First-principles data

According to r2SCAN-L, nickel replacing iridium (NiIr) in MgIrCuAl in F-43m (1-in-8 replacement) (remark: doubtful) has a density of states within about 0.4 eV of the Fermi energy of 0.377 states/eV per atom.
According to r2SCAN, palladium replacing lutetium (PdLu) in M'-LuTaO4 in P2/c (1-in-4 replacement) has a net spin magnetisation per cell of 1 Bohr magnetons and a maximum local spin moment of 0.639 Bohr magnetons.
At the HSE06 level, nickel replacing vanadium (Ni_V) in scheelite-type YVO4 (Ni doping level: 10%) (remark: doubtful: the cells may be in different spin or electronic states, so their differences needn't come from the stated change) shows a computed largest eigenvalue gap in the neighborhood of the Fermi level of 1.439 eV, a computed gap between the highest occupied and lowest unoccupied levels of 1.024 eV, a net spin magnetisation per cell of 3 Bohr magnetons and a maximum local spin moment of 1.551 Bohr magnetons. When undoped YVO4 (I41/amd) is measured, the optical gap is 4.0 eV (absorption edge, approximate).
According to r2SCAN, La2CoGe2 in C2/m has an E_f of -0.69 eV/atom.
At the HSE12s level, the (010) surface of YWN3 in C2/m (5.3 Å film) shows an E_vac − E_VBM of 5.75 eV.
At the r2SCAN+D3(BJ)-ATM level, Fr2RbLuF6 in Fm-3m shows an E_f of -3.57 eV/atom.
At the r2SCAN level, Li2BaSiSTeSe2 in Cm shows a me* of 0.42 m_e.
At the HSE06 level, CuAlSeS in Cc shows a me* of 0.20 m_e.
At the LDA level, neutral zirconium on the titanium site (ZrTi) in Hf3ZrTi2N6 in P4/mmm (pure-element reservoirs, 48-atom supercell) (remark: doubtful: it includes the strain energy of another functional's geometry) shows a formation enthalpy of -0.41 eV.
At the r2SCAN level, Ca3PCl3 perovskite shows a compression modulus of 44 GPa.
At the LDA level, V substituting for Fe in a sheet of Fe2NiTe2 (1 in 8) shows a density of states within about 0.4 eV of the Fermi energy of 0.818 states/eV per atom, a spin polarization near the Fermi level of -24.89 %, a net spin magnetisation per cell of 14.84 Bohr magnetons and a maximum local spin moment of 2.394 Bohr magnetons.
At the LDA level, Sn7Ge2Si5 in Imm2 shows a density of states within about 0.4 eV of the Fermi energy of 0.124 states/eV per atom.
According to HSE06, a neutral oxygen-site vacancy (VO) (site 3 of 8) in BiTeO4 in Cc (24-atom host supercell) has a computed largest eigenvalue gap in the neighborhood of the Fermi level of 3.153 eV and a computed gap between the highest occupied and lowest unoccupied levels of 3.153 eV.
According to r2SCAN, In substituting for Ge (site 2 of 2) in La8PtGe5 in I-4 (1 in 10) has an a-axis length of 9.311 Å, a cell length c of 9.540 Å, an average of the 8 shortest interatomic distances from the doping site of 3.337 Å and a relative change in volume per atom of 1.051 %.
At the HSE03 level, SnPt2STe4Se in Cm shows a computed bandgap energy of 0.00 eV.
According to HSE06, Mo substituting for Cr in La2CrAl3 in P63/mmc (1 in 6) (remark: doubtful: it includes the strain energy of another functional's geometry) has a substitutional energy of 0.60 eV.
According to HSE06, Pd2Al in Pnma has a density of states within about 0.4 eV of the Fermi energy of 0.297 states/eV per atom.
According to r2SCAN+SOC, beryllium replacing copper (BeCu) in Ba2CuO3 in Immm (1-in-5 replacement) (remark: doubtful: it includes the strain energy of another functional's geometry) has a substitutional energy of -2.92 eV.
At the GAM level, bismuth replacing copper (BiCu) in 3R-CuInO2 (1-in-7 replacement) (remark: doubtful: the moment doesn't fit the electron count, so bands are partly filled on this k-mesh) shows a net spin magnetisation per cell of 1.477 Bohr magnetons and a maximum local spin moment of 0.380 Bohr magnetons.
According to PBEsol, β-UCdO4 has an atomic volume of 14.1 A^3/atom. When it is measured, the volume is 14.09 Å³/atom (diffraction).
At the HSE06 level, the LaMoO4(010) surface in C2/c (d_slab = 17.2 Å) shows a computed bandgap energy of 1.19 eV.
According to PBEsol, a neutral F vacancy (site 2 of 3) in CrOF3 in P41 (40-atom cell, from the pure elements) has a formation enthalpy of 3.07 eV.
According to PET-OMat-S (machine-learned potential), Ti2FeIr in P4/mmm has an atomic volume of 14.1 A^3/atom.
According to r2SCAN, a neutral strontium-site vacancy (VSr) in SrNi2Sb2 in P4/nmm (30-atom host supercell) has an average nearest-neighbor outward relaxation at the defect site of -0.017 Å and a maximum displacement of a host atom from its unrelaxed position of 0.062 Å.
According to r2SCAN+D3(BJ), In3Al3S2Te4 in Cm has an atomic volume of 31.1 A^3/atom.
According to SevenNet-0 (machine-learned potential), a neutral selenium-site vacancy (VSe) (site 1 of 5) in TaPt2SSe5 in Cm (pure-element reservoirs, 36-atom supercell) (remark: doubtful: it includes the strain energy of another functional's geometry) has a formation enthalpy of 0.45 eV.
At the HSE06 level, Ag substituting for In in AuCu3In in C2/c (1 in 6) shows a density of states within about 0.4 eV of the Fermi energy of 0.231 states/eV per atom.
According to optPBE-vdW, Ti15Te10Br2 in P-1 (far pair) (remark: doubtful: it includes the strain energy of another functional's geometry) has a pair interaction energy (negative = attractive) of 0.005 eV.
According to PET-OMat-S+D3(BJ) (machine-learned potential), Sb2SSe2 in R3m has an isotropic shear modulus μ (Hill approximation) of 17.49 GPa, a Young's modulus (Voigt–Reuss–Hill average) of 45.41 GPa, a C11 of 76.18 GPa, a C12 of 29.39 GPa, a C13 of 25.49 GPa and a C33 of 41.74 GPa.
According to r2SCAN, the Y2Co3Ge(10-10) surface in P63/mmc (d_slab = 9.0 Å) has a computed bandgap energy of 0.00 eV.
At the r2SCAN level, the (110) surface of AuGeP2 in I-42d (3.9 Å film) shows a density of states within about 0.2 eV of the Fermi energy of 0.666 states/eV per atom.
At the r2SCAN+D4 level, Ba substituting for Sr in SrCu2O3 in Pmmn (1 in 8) shows a density of states within about 0.4 eV of the Fermi energy of 0.295 states/eV per atom.